Simulation summary

When TaNb₂TiO₈ (Pm) ((010)-plane biaxial strain: -1.6%) is calculated with SevenNet-l3i5 (machine-learned potential), the volume is 11.7 Å³ per atom. We ran GGA-PBE on InGaAs2 (P3m1) (-3% biaxial strain in the (10-10) plane) and found that its volume is 25.6 Å³ per atom. We ran GGA-PBEsol on ZnCdSi₂O₆ (R3) (uniaxial [11̄00] strain of +3%) and found that its volume is 9.9 Å³ per atom. We ran Vashishta (force field) on 24R-silicon carbide (R3m) (at 3 GPa) and found that its volume is 10.2 Å³ per atom. Experiment gives SiC (24-layer polytype, R3m) at ambient pressure a volume of 10.37 Å³/atom (diffraction). We ran rSCAN on NbN (Fm-3m) and found that its volume is 10.6 Å³ per atom. Experimentally, NbN (Fm-3m) has a volume of 10.50 Å³/atom (diffraction). We ran GGA-PBE on AlGaO₃ (R3̄) (uniaxial [0001] strain of -1.2%) and found that its volume is 9.4 Å³ per atom. When RuTiO₃ (R3c) ((0001)-plane biaxial strain: -1%) is calculated with MACE-MPA-0 (machine-learned potential), the volume is 10.4 Å³ per atom. When PbRuO3 (Pm-3m) (at 5 GPa) is calculated with GGA-PBE, the volume is 12.3 Å³ per atom. When NiZr₂Si₄ (Cmcm) is calculated with GGA-PBE, the volume is 15.9 Å³ per atom. When Ti2ZrNbGe2Si6 (C222) (-1.6% biaxial strain in the (010) plane) is calculated with r²SCAN, the volume is 14.8 Å³ per atom. When Cd₂MgS₂Se (P3m1) (at 2 GPa) is calculated with LDA, the volume is 24.1 Å³ per atom. When SiGe (P6₃/mmc) is calculated with GGA-PBEsol, the volume is 17.6 Å³ per atom.